triclinic Co₂NiIr₂Al₅ in P-1, #2, P-1 site ordering by SOGGA11 => calculated VBM–CBM gap 0.0 eV
triclinic C₁₂H₄I₄O₂S₄ in P-1, #2, at a pressure of 4 GPa by r2SCAN+rVV10 (remark: without LO-TO splitting) => top zone-centre optical mode 3247 cm-1
IrSeF in P3m1 by DFT (LDA) (remark: doubtful) => CBM effective mass 0.76 mₑ
tetragonal Ga₂S₂Te in I4₁md, #109, -3% equibiaxial strain in (110), other strain components zero by EV93 (remark: doubtful) => hole eff. mass (directional harmonic avg.) 0.638 mₑ
triclinic C₉H₆FeO₈ in P-1, #2 by HSE06+D3(BJ) (remark: without LO-TO splitting) => top zone-centre optical mode 3202 cm-1
rhombohedral Cu₂S₃ in R-3m, #166 by HSE06+D3(BJ) => density of states within about 0.2 eV of the Fermi energy 0.387 states/eV per atom
H3PS4 in Cm by r2SCAN+D3(BJ) => CBM effective mass 1.30 mₑ
orthorhombic SrPbGeSe₄ in Ama2, #40, applied [100]–[010] shear of +2.4% by PET-OMat-S (machine-learned potential) => strain-induced change in total energy -0.325 meV/atom, shear stress τ 0.061 GPa
ZnGaNO in Pca21, +1.5% uniaxial strain along [100] by DFT-r2SCAN => hole eff. mass (directional harmonic avg.) 0.478 mₑ, strain-induced change in total energy 1.747 meV/atom, uniaxial tensile stress (negative in compression) 3.200 GPa
tetragonal Ag₈Ni in I4/mmm, #139, (001) in-plane biaxial strain of +3% by MACE-MPA-0 (machine-learned potential) => strain-induced change in total energy 5.039 meV/atom, half-trace of the in-plane stress tensor (compression negative) 1.329 GPa
orthorhombic ordered AlAs₀.₇₅Sb₀.₂₅ in I2₁2₁2₁, #24 by DFT-PBEsol => V/N 24 A^3/atom
rhombohedral YAgO₂ in R-3m, #166 by mBEEF => CBM effective mass 0.64 mₑ
PtNi2Cu3 in Amm2, +1.12% shear strain between [001] and [100] by DFT-r2SCAN => density of states within about 0.2 eV of the Fermi energy 0.655 states/eV per atom, strain-induced change in total energy 0.185 meV/atom, shear stress τ 0.435 GPa
rhombohedral Sn₃NO₄F₃ in R3, #146 by SevenNet-l3i5 (machine-learned potential) (remark: without LO-TO splitting) => top zone-centre optical mode 1269 cm-1
orthorhombic Co₃PdPtNi₃ in Fmmm, #69 by DFT-r2SCAN => a 7.104 Å, unit-cell parameter b 7.432 Å, c-axis length 14.53 Å, theoretical density 11.33 g cm⁻³, mean nearest-neighbour distance 2.531 Å
Mg3ZnN2O in P4/mmm by DFT-PBEsol => G_H 68.80 GPa, modulus of elasticity (Hill average) 174.5 GPa, elastic stiffness c11 263.8 GPa, elastic stiffness c12 22.63 GPa, elastic stiffness c13 62.73 GPa
orthorhombic Mg₃STe₂ in Imm2, #44 by DFT (LDA) => CBM effective mass 0.19 mₑ
tetragonal K₂GeBr₄ in I4/mmm, #139 by MS0 => formation energy per atom -1.4 eV/atom
monoclinic Sc₃GaAl₂N₆ in Cm, #8, +1.6% uniaxial deformation along [001], cell otherwise fixed by BLYP => hole eff. mass (directional harmonic avg.) 0.637 mₑ
TiNiAl6 in C2/m, at 2.5 GPa by DFT-r2SCAN => maximum distance from Ti to its first-shell neighbors 2.811 Å, volume change -2.049 %
cubic Lu₂Si₂O₇ in Fd-3m, #227, keeping the Sc₂Si₂O₇ lattice by DFT-PBEsol => calculated VBM–CBM gap 5.1 eV [measured: unstrained Lu2Si2O7 (C2/m): optical gap = 7.15 eV (10 K, exciton peak in synchrotron VUV luminescence excitation)]
Sn7S2Se2Te3 in C2/m by DFT-r2SCAN => V/N 29 A^3/atom
monoclinic ordered MoTe₁.₇₅Se₀.₂₅ in Cm, #8, (100) in-plane biaxial strain of -3.6% by rev-vdW-DF2 (remark: doubtful: two programs disagree under rev-vdW-DF2) => hole eff. mass (directional harmonic avg.) 0.707 mₑ, strain-induced change in total energy 34.35 meV/atom
rhombohedral W₂Co₃NiSi₆ in R3m, #160 by MACE-MPA-0 (machine-learned potential) => G_H 62.12 GPa, modulus of elasticity (Hill average) 167.4 GPa, elastic stiffness c11 239.3 GPa, elastic stiffness c12 145.4 GPa, elastic stiffness c13 139.3 GPa, elastic stiffness c33 341.5 GPa
monoclinic TaAu₃Ni in C2/c, #15 by N12 (remark: doubtful: it includes the strain energy of another functional's geometry) => formation energy per atom 0.0 eV/atom
Ba2GaO3Br in P4/nmm, on the lattice of Ba2InO3Br by MS1 (remark: doubtful) => hole eff. mass (directional harmonic avg.) 2.352 mₑ
tetragonal VCr₅Sn₂ in P-4m2, #115, keeping the VMo₅Sn₂ lattice by TM (remark: doubtful) => density of states within about 0.2 eV of the Fermi energy 0.967 states/eV per atom, DOS spin polarization near E_F 23.45 %, largest single-site spin moment (m_max) 2.633 μ_B
tetragonal TaCo₄Si₅ in P4/mmm, #123, keeping the TaCo₄Al₅ lattice by DFT-PBEsol => calculated VBM–CBM gap 0.0 eV
triclinic MnCoPd₂Ni₈ in P-1, #2, (001) in-plane biaxial strain of +2.4% by HSE12s => density of states within about 0.4 eV of the Fermi energy 0.247 states/eV per atom, DOS spin polarization near E_F -14.76 %, largest single-site spin moment (m_max) 4.355 μ_B
tetragonal Ba₄Pb₃O₁₀ in I4/mmm, #139 by SevenNet-0 (machine-learned potential) (remark: without LO-TO splitting) => top zone-centre optical mode 499 cm-1
Ni3In in I4/mmm by DFT-HSE06 (remark: doubtful: it includes the strain energy of another functional's geometry) => formation energy per atom 0.0 eV/atom [measured: Ni3In (P63/mmc): formation enthalpy = -47.1 kJ/mol, or -0.122 eV per atom (at 298 K)]
Hf2RuNiBi2 in I-42d by LC-ωPBE => V/N 20 A^3/atom